Computed values

DD-r2SCANH run on Sr3Ga3Ge2TaO14 (#150) finished: calculated band gap = 7.0 eV
PBEsol+DMFT run on tantalum molybdenum nitride (Ta3MoN2) (#156), -1.5% biaxial strain in the (0001) plane finished: calculated band gap = 0.0 eV
HSE06+D3 run on Ga5Al3TeSe7 (#156), -2.25% biaxial strain in the (0001) plane, other dimensions held finished: calculated band gap = 0.8 eV
DFT-HSE06 run on manganese titanium antimonide (MnTiSb2) (#164), spins parallel finished: calculated band gap = 0.0 eV
SG4 run on gold silicide (AuSi2) (#61), +4.5% shear strain between [100] and [001] finished: calculated band gap = 0.0 eV
DFT-HSE06 run on rubidium zinc arsenide (RbZn4As3) (#123), on the lattice of KZn4As3 finished: calculated band gap = 0.7 eV [measured: unstrained RbZn4As3 (P4/mmm): band gap 0.58 eV (polycrystal, Arrhenius fit of intrinsic resistivity above 595 K)]
DFT-PBEsol run on gallium palladium manganese nitride (GaPdMn2N) (#123), on the lattice of FePdMn2N finished: calculated band gap = 0.0 eV
DFT-HSE06 run on scheelite-type calcium tungsten oxide finished: calculated band gap = 5.7 eV
HSEsol run on cuprous sulfate (#13) finished: calculated band gap = 2.4 eV
DFT-r2SCAN run on Li2CdGeSe2Te2 (Fmm2) finished: calculated band gap = 0.9 eV
LDA+U run on Cu4Al4Se7S (#44) finished: calculated band gap = 1.2 eV
DFT-HSE06 run on scandium aluminum nitride (Sc9Al3N2) (#164) finished: calculated band gap = 0.0 eV
HSE06+D3 run on C10H15N3S8 (P1) finished: calculated band gap = 2.6 eV
SCAN run on cubic BaFeO3, +2.4% uniaxial strain along [111], other dimensions held finished: calculated band gap = 0.0 eV
r2SCAN+rVV10 run on VTi4S6Se4 (#156), on the lattice of VSn4S6Se4 finished: calculated band gap = 0.0 eV
WC run on Cd2Al2SiGeO8F2 (#5) finished: calculated band gap = 2.6 eV
PBEsol+DMFT run on titanium vanadium selenide (Ti2VSe6) (#12) finished: calculated band gap = 0.0 eV
TM run on CrZnO2 (R-3m) finished: calculated band gap = 0.0 eV
DFT-HSE06 run on Ta-W-Mn compound Ta5WMn4 (#123) finished: calculated band gap = 0.0 eV
DFT (LDA) run on RuCo2NiSi2 (P3m1) finished: calculated band gap = 0.0 eV
DFT-r2SCAN run on Ag-Sn compound Ag7Sn2 (#164), on the lattice of Ag7Al2 finished: calculated band gap = 0.0 eV
r2SCAN+rVV10 run on ScTiPd (P-62m) finished: calculated band gap = 0.0 eV
HSE12 run on K2HgSiSe4 (#121) finished: calculated band gap = 3.1 eV
DFT-r2SCAN run on tetragonal silicon disulfide (#122) finished: calculated band gap = 3.5 eV